DFT results

Measurements on unstrained MoS2 (R3m) find a volume of 17.73 Å³/atom (diffraction). 3R-MoS₂ (-0.75% (0001) biaxial strain) was studied in SevenNet-l3i5+D3(BJ) (machine-learned potential), where its average volume per atom equals 17 A^3/atom.